At the RPBE level, Ti11B24As (R-3m) (compare: mixture) shows a RPBE equilibrium volume of 8.87 Å3/atom and a RPBE formation energy of -0.835 eV/atom. At the RPBE level, Zr15N16 (P-1) (compare: elements) shows a RPBE equilibrium volume of 12.61 Å3/atom and a RPBE formation energy of -1.516 eV/atom. According to RPBE, LaAg2Bi2 (Cmcm) (compare: mixture) has a RPBE equilibrium volume of 27.58 Å3/atom and a RPBE formation energy of -0.443 eV/atom. According to RPBE, TaCoB (Pmmn) (compare: elements) has a RPBE equilibrium volume of 11.15 Å3/atom, a RPBE formation energy of -0.604 eV/atom and a largest magnetic moment on any atom in GGA-RPBE of 0.66 μB. According to RPBE, WSi (P4/nmm, no. 129) (compare: mixture) has a RPBE equilibrium volume of 14.43 Å3/atom and a RPBE formation energy of -0.231 eV/atom. At the RPBE level, cubic perovskite YRh₃B (compare: elements) shows a RPBE equilibrium volume of 15.12 Å3/atom, a RPBE formation energy of -0.774 eV/atom and a largest magnetic moment on any atom in GGA-RPBE of 0.00 μB. Experiment gives it a volume of 14.44 Å³/atom (diffraction). At the RPBE level, Co₃In₂O₈ (C2/m, no. 12) (compare: mixture) shows a RPBE equilibrium volume of 11.08 Å3/atom, a RPBE formation energy of -1.041 eV/atom and a largest magnetic moment on any atom in GGA-RPBE of 0.34 μB. According to RPBE, Ba₂Co(PO₄)₂ (P2₁/c, no. 14) (compare: mixture) has a RPBE equilibrium volume of 15.79 Å3/atom, a RPBE formation energy of -2.299 eV/atom and a largest magnetic moment on any atom in GGA-RPBE of 2.50 μB. Measurements on it find a volume of 14.55 Å³/atom (diffraction). At the RPBE level, Li₃BaAg (P2₁/m, no. 11) (compare: mixture) shows a RPBE equilibrium volume of 29.08 Å3/atom, a RPBE formation energy of -0.097 eV/atom and a largest magnetic moment on any atom in GGA-RPBE of 0.00 μB. At the RPBE level, CaIrCu (Imma, no. 74) (compare: mixture) shows a RPBE equilibrium volume of 18.02 Å3/atom, a RPBE formation energy of -0.311 eV/atom and a largest magnetic moment on any atom in GGA-RPBE of 0.00 μB. At the RPBE level, layered perovskite Sr₂MoO₄ (I4/mmm, no. 139) (compare: elements) shows a RPBE equilibrium volume of 14.80 Å3/atom, a RPBE formation energy of -2.298 eV/atom and a largest magnetic moment on any atom in GGA-RPBE of 0.76 μB. According to RPBE, Zr₃AlC₂ MAX phase (P6₃/mmc, no. 194) (compare: mixture) has a RPBE equilibrium volume of 16.29 Å3/atom and a RPBE formation energy of -0.736 eV/atom. At the RPBE level, Ba₃Ir₄In₄ (I4̄3m, no. 217) (compare: mixture) shows a RPBE equilibrium volume of 27.21 Å3/atom and a RPBE formation energy of -0.295 eV/atom. At the RPBE level, NiAs-type PtSn (P63/mmc) (compare: elements) shows a RPBE equilibrium volume of 21.32 Å3/atom and a RPBE formation energy of -0.546 eV/atom. In experiments on PtSn (P63/mmc), the volume is 19.81 Å³/atom (diffraction) and the formation enthalpy is -117.2 kJ/mol, or -0.6071 eV/atom (298 K, direct calorimetry). At the RPBE level, Ca2ZnSi2O7 (P-421m) (compare: mixture) shows a RPBE equilibrium volume of 13.66 Å3/atom and a RPBE formation energy of -2.588 eV/atom. As measured, it has a volume of 12.80 Å³/atom (diffraction). At the RPBE level, CdZnTe2 (I-42d) (compare: elements) shows a RPBE equilibrium volume of 34.11 Å3/atom and a RPBE formation energy of -0.496 eV/atom. According to RPBE, V₅P₃N (P6₃/mcm, no. 193) (compare: mixture) has a RPBE equilibrium volume of 11.75 Å3/atom, a RPBE formation energy of -0.779 eV/atom and a largest magnetic moment on any atom in GGA-RPBE of 0.00 μB. According to RPBE, Ca4Ag3Zn (Pmm2) (compare: elements) has a RPBE equilibrium volume of 28.59 Å3/atom and a RPBE formation energy of -0.314 eV/atom. According to RPBE, Th5OsPt4 (I4/m) (compare: mixture) has a RPBE equilibrium volume of 26.36 Å3/atom and a RPBE formation energy of -1.055 eV/atom. At the RPBE level, Cu2HgSnSe2S2 (C2) (compare: mixture) shows a RPBE equilibrium volume of 24.69 Å3/atom and a RPBE formation energy of -0.211 eV/atom. According to RPBE, Ti₅Ge₄ (Pnma, no. 62) (compare: mixture) has a RPBE equilibrium volume of 16.60 Å3/atom and a RPBE formation energy of -0.652 eV/atom. At the RPBE level, Li₈Ag₅ (I4̄3m, no. 217) (compare: mixture) shows a RPBE equilibrium volume of 17.80 Å3/atom and a RPBE formation energy of -0.202 eV/atom. At the RPBE level, Lu (P63/mmc) (compare: elements) shows a RPBE equilibrium volume of 30.44 Å3/atom, a RPBE formation energy of 0.000 eV/atom and a largest magnetic moment on any atom in GGA-RPBE of 0.00 μB. Measurements on Lu (P63/mmc) find a volume of 29.50 Å³/atom (diffraction). At the RPBE level, Mg₄NiCu (P6₂22, no. 180) (compare: mixture) shows a RPBE equilibrium volume of 18.31 Å3/atom and a RPBE formation energy of -0.142 eV/atom.